* tin molybdenum sulfide (SnMoS₄) in P2/m, #10: r2SCAN+rVV10 DOS near EF (about ±0.2 eV) 0.389 states/eV per atom
* L21 SnCuNi₂, uniaxially strained by +2% along [110]: HSE06 DOS near EF (about ±0.2 eV) 0.377 states/eV per atom, mean Fermi speed 8.908 10⁵ m/s, strain energy per atom 1.174 meV atom⁻¹, axial stress under uniaxial loading (tensile positive) 1.296 GPa
* Ge3Si2C in P3m1, +4.5% shear strain between [11-20] and [0001]: r2SCAN+rVV10 DOS near EF (about ±0.2 eV) 0.098 states/eV per atom
* CrB-type VB in Cmcm, -3% uniaxial strain along [010]: r2SCAN DOS near EF (about ±0.2 eV) 0.276 states/eV per atom, mean Fermi speed 3.939 10⁵ m/s, strain energy per atom 17.75 meV atom⁻¹, axial stress under uniaxial loading (tensile positive) -21.46 GPa
* TaNbSe5 in Pm: PBEsol DOS near EF (about ±0.2 eV) 0.595 states/eV per atom
* MnP-type rhodium monoarsenide, uniaxially strained by +0.8% along [001]: r2SCAN DOS near EF (about ±0.2 eV) 0.438 states/eV per atom, strain energy per atom 0.444 meV atom⁻¹, axial stress under uniaxial loading (tensile positive) 1.182 GPa
* Ni2Cu3In5 in P3m1: MGGAC DOS near EF (about ±0.2 eV) 0.501 states/eV per atom
* AgTeS₂ in Pmn2₁, #31, +1% equibiaxial strain in (010): LDA (remark: doubtful: the average over energy may be far from the value at the Fermi level itself, and can even change the other way) DOS near EF (about ±0.2 eV) 0.217 states/eV per atom
* TiFeO3 in R-3m, on the lattice of TiRuO3: v2-sregTM DOS near EF (about ±0.2 eV) 1.353 states/eV per atom, DOS spin polarization near EF 3.40 %, largest on-site spin moment 2.359 μ_B; vs experimental value: unstrained TiFeO3 (ilmenite, R-3): ordered moment = 4 μB (for Fe)
* Ta5W3 in Im-3m: optB86b-vdW DOS near EF (about ±0.2 eV) 0.932 states/eV per atom
* U-Cu compound UCu₅ in F4̄3m, #216: r2SCAN+SOC DOS near EF (about ±0.2 eV) 1.648 states/eV per atom
* lanthanum zinc silicide (LaZnSi₂) in P2₁/m, #11, uniaxially strained by +1.5% along [100]: BEEF-vdW DOS near EF (about ±0.2 eV) 0.372 states/eV per atom, strain energy per atom 0.928 meV atom⁻¹, axial stress under uniaxial loading (tensile positive) 1.016 GPa
* cadmium germanium arsenide in P4̄m2, #115: PBEsol DOS near EF (about ±0.2 eV) 0.184 states/eV per atom, mean Fermi speed 3.872 10⁵ m/s, G_Hill 21.89 GPa, Hill Young's modulus EH 58.47 GPa, elastic tensor component C11 80.58 GPa, elastic tensor component C12 44.80 GPa; vs experimental value: CdGeAs2 (I-42d): shear modulus = 29.5 GPa, Young's modulus = 74 GPa
* Hf₃SiO in Cmcm, #63, fixed Ti₃SiO cell: HSE06 DOS near EF (about ±0.2 eV) 0.171 states/eV per atom
* ErIrSi3 in I4mm, +1.6% uniaxial strain along [001], other dimensions held: PBEsol DOS near EF (about ±0.2 eV) 1.617 states/eV per atom, DOS spin polarization near EF -84.77 %, largest on-site spin moment 2.465 μ_B, strain energy per atom 3.025 meV atom⁻¹, axial stress under uniaxial loading (tensile positive) 3.737 GPa
* strontium mononitride in C2/m, #12, +4.5% shear, axes [100] and [010]: PBEsol DOS near EF (about ±0.2 eV) 0.522 states/eV per atom, strain energy per atom 2.656 meV atom⁻¹, shear stress 0.910 GPa